[r2SCANh] Ga2Se5 in P21212: cell volume per atom = 26.4 Å^3/atom
[optB86b-vdW] BiSiS3 in R-3: cell volume per atom = 24.2 Å^3/atom
[r²SCAN] Sn2CuSbTe3Se in R3m: cell volume per atom = 29.0 Å^3/atom
[r2SCANh] BiBaSe3 in P212121: cell volume per atom = 31.4 Å^3/atom [measured: volume 30.14 Å³/atom (diffraction)]
[HSE] WHfCu6Te8 in F-43m: cell volume per atom = 27.3 Å^3/atom
[r2SCAN+U] Pt2PdNi3O9 in P3c1: cell volume per atom = 10.4 Å^3/atom
[r²SCAN] TiCo4Be3 in Im-3m: cell volume per atom = 9.6 Å^3/atom
[r2SCAN+rVV10] NaB12N12(N3) in Amm2: cell volume per atom = 9.8 Å^3/atom
[r²SCAN] AuCuBa2 in P63/mmc: cell volume per atom = 38.3 Å^3/atom
[r2SCANh] orthorhombic magnesium silicon nitride: cell volume per atom = 10.5 Å^3/atom
[r²SCAN] MoSi2 (molybdenum disilicide) in Fddd: cell volume per atom = 13.3 Å^3/atom [measured: MoSi2 (I4/mmm): volume 13.42 Å³/atom (diffraction)]
[r²SCAN] InGd3O6 in R-3: cell volume per atom = 15.1 Å^3/atom
[r²SCAN] TaTiC2 in R-3m: cell volume per atom = 10.7 Å^3/atom
[r2SCAN+rVV10] Ga2HgS2 in C2/m: cell volume per atom = 22.9 Å^3/atom
[r²SCAN] MgTiSb2O8 in Cmmm: cell volume per atom = 11.1 Å^3/atom
[HSE] Cu2SiS3 in Cmc21: cell volume per atom = 17.9 Å^3/atom
[r2SCAN+D4] Nb2Zr in Fd-3m: cell volume per atom = 20.1 Å^3/atom
[HSE] AgBe2AlTe4 in I-42m: cell volume per atom = 26.4 Å^3/atom
[HSE] AlS in P63/mmc: cell volume per atom = 24.3 Å^3/atom
[r²SCAN] Be2TaHf2Ge2 in Immm: cell volume per atom = 15.0 Å^3/atom
[HSE] ScTiB2O6 in P-1: cell volume per atom = 9.7 Å^3/atom
[r2SCAN+U] 6H hexagonal perovskite MoCr2Ba3O9: cell volume per atom = 13.1 Å^3/atom
[HSE] Y3Gd4LaO8Te2F4 in P4mm: cell volume per atom = 16.6 Å^3/atom
[r²SCAN] LuNi2O4 in Fd-3m: cell volume per atom = 11.2 Å^3/atom